First-principles data

Within DSH, Br_Cl (site 1 of 2) in RbICl6 (C2/m, No. 12) (site fraction 1/24) (remark: doubtful: the cells may differ in a second way, such as a distortion that only some of them made, so their differences needn't come from the stated change) is found to have a computed widest band gap in the vicinity of the Fermi level of 3.479 eV and a computed electronic gap between occupied and empty levels of 3.479 eV.

SrAlSiN3 (P2_1, No. 4) was studied in N12-SX, where its computed widest band gap in the vicinity of the Fermi level equals 4.652 eV and its computed electronic gap between occupied and empty levels equals 4.652 eV.

A neutral H vacancy (site 1 of 2) in NaAcFeH6 (P3m1) (27-atom cell) was studied in HSE06, where its computed widest band gap in the vicinity of the Fermi level equals 1.483 eV, its computed electronic gap between occupied and empty levels equals 1.483 eV, its net μ_spin per cell equals 1 μB and its maximum local spin moment equals 0.414 μB.

Ti_Ag in chalcopyrite AgAlS2 (I-42d, No. 122) (site fraction 1/10) was studied in HSE06 (remark: doubtful: the moment doesn't fit the electron count, so bands are partly filled on this k-mesh), where its computed widest band gap in the vicinity of the Fermi level equals 1.846 eV, its computed electronic gap between occupied and empty levels equals 0.000 eV, its net μ_spin per cell equals 2.75 μB and its maximum local spin moment equals 1.823 μB. Experiment gives undoped AgAlS2 (chalcopyrite, I-42d) a band gap of 3.13 eV.

Within r2SCAN+D3(BJ), H_i⁰ in ordered In0.75Ga0.25N (I-42m, No. 121) (32 atoms per supercell) is found to have a computed widest band gap in the vicinity of the Fermi level of 0.262 eV and a computed electronic gap between occupied and empty levels of 0.000 eV.

Within HSE06, As_Sb⁰ (site 5 of 5) in Al6AsSb5 (Cm, No. 8) (48 atoms per supercell) is found to have a computed widest band gap in the vicinity of the Fermi level of 1.470 eV and a computed electronic gap between occupied and empty levels of 1.470 eV.

V_La⁰ in LaZnF5 (C2/c, No. 15) (28 atoms per supercell) was studied in N12-SX (remark: doubtful: the moment doesn't fit the electron count, so bands are partly filled on this k-mesh), where its computed widest band gap in the vicinity of the Fermi level equals 6.517 eV, its computed electronic gap between occupied and empty levels equals 0.000 eV, its net μ_spin per cell equals 2 μB and its maximum local spin moment equals 0.400 μB.

Within HISS, a substitutional vanadium impurity at the platinum site (next to 3 Se and 3 Te) in a sheet of Pt3Se4Te2 (site fraction 1/9) (remark: doubtful) is found to have a computed widest band gap in the vicinity of the Fermi level of 1.187 eV and a computed electronic gap between occupied and empty levels of 0.290 eV.

Within HSE12s, Ba_Ca in cubic antiperovskite Ca3GeO (Pm-3m, No. 221) (site fraction 1/21) is found to have a computed widest band gap in the vicinity of the Fermi level of 0.338 eV and a computed electronic gap between occupied and empty levels of 0.338 eV. When Ca3GeO (Imma) is measured, the optical gap is 0.8 eV (from a Tauc plot for a direct gap, at room temperature, by diffuse reflectance, on a pressed powder).

Within r2SCAN+D3(BJ)-ATM, 2H delafossite CuAlO2 is found to have a computed widest band gap in the vicinity of the Fermi level of 2.289 eV and a computed electronic gap between occupied and empty levels of 2.289 eV.

Ba2TiSnO6 (Amm2, No. 38) was studied in HSE06, where its computed widest band gap in the vicinity of the Fermi level equals 3.814 eV and its computed electronic gap between occupied and empty levels equals 3.814 eV.

hexagonal LiO (P63/mmc) was studied in GAM, where its computed widest band gap in the vicinity of the Fermi level equals 2.319 eV and its computed electronic gap between occupied and empty levels equals 2.319 eV. Experiment gives LiO (P63/mmc) an optical gap of 3.0 eV (powder, 295 K, UV/Vis diffuse reflectance).

Cl substituting for Br (site 1 of 2) in CsYIn2Br6 (R3) (1 in 18) was studied in HSE06, where its computed widest band gap in the vicinity of the Fermi level equals 3.576 eV and its computed electronic gap between occupied and empty levels equals 3.576 eV.

Within HSE06+D3(BJ), Br substituting for Se (site 6 of 6) in In7GaTe2Se6 (Pm) (1 in 12) is found to have a computed widest band gap in the vicinity of the Fermi level of 0.667 eV and a computed electronic gap between occupied and empty levels of 0.000 eV.

Within r2SCAN+rVV10, Ru_Hf in tetragonal perovskite SrHfO3 (site fraction 1/6) (remark: doubtful) is found to have a computed widest band gap in the vicinity of the Fermi level of 1.303 eV. When undoped SrHfO3 (cubic perovskite, Pm-3m) is measured, the band gap is 6.1 eV.

Within vdW-DF2, Au_Zn (site 1 of 4) in Cd2Zn4S3Se3 (Pm, No. 6) (site fraction 1/8) is found to have a computed widest band gap in the vicinity of the Fermi level of 0.502 eV and a computed electronic gap between occupied and empty levels of 0.000 eV.